| Formula | Space group | System | experiment | Theory | Remark | Result |
|---|---|---|---|---|---|---|
| monoclinic InGaO3 | C2/m | under biaxial strain of -1.5% in the (001) plane | - | PBEsol | - | hole mass (harmonic mean over directions) 2.721 m_e; energy relative to the unstrained cell 5.137 meV/atom; mean in-plane stress, positive in tension -4.169 GPa |
| SnSSe | P21/m | - | SnSSe (alloy, P-3m1): band gap 1.59 eV (nanostructure, diffuse reflectance) | HSE06@PBE | - | computed band gap 1.41 eV |
| SnSi3C2Ge2 | Pm | at 15 GPa | - | PBEsol | - | density of states within about 0.2 eV of the Fermi level 0.210 states/eV per atom |
| AlScTa2O8 | P2 | at 4 GPa | - | PBEsol | - | lattice constant a 4.631 Å; lattice constant b 5.544 Å; lattice constant c 4.966 Å; density 7.317 g/cm³; mean distance to the nearest neighbour 1.919 Å; shortest distance from Al to its first shell of neighbours 1.898 Å |
| HfNb2V3N6 | P3m1 | -1% uniaxial strain along [11-20] | - | PBE | - | volume 9.8 Å³ per atom |
| MgZn2O3 | I-4m2 | under biaxial strain of -2.4% in the (001) plane | - | revPBE | - | volume 12.4 Å³ per atom |
| fluorite-type cobalt disilicide | Fm-3m | under biaxial strain of -1% in the (001) plane | - | PW91 | - | density of states within about 0.2 eV of the Fermi level 0.352 states/eV per atom; mean Fermi velocity 7.340 10⁵ m/s; energy relative to the unstrained cell 1.624 meV/atom; mean in-plane stress, positive in tension -2.067 GPa |
| Na3TaNb2O9 | Cmmm | - | - | LDA | doubtful | hole mass (harmonic mean over directions) 1.567 m_e |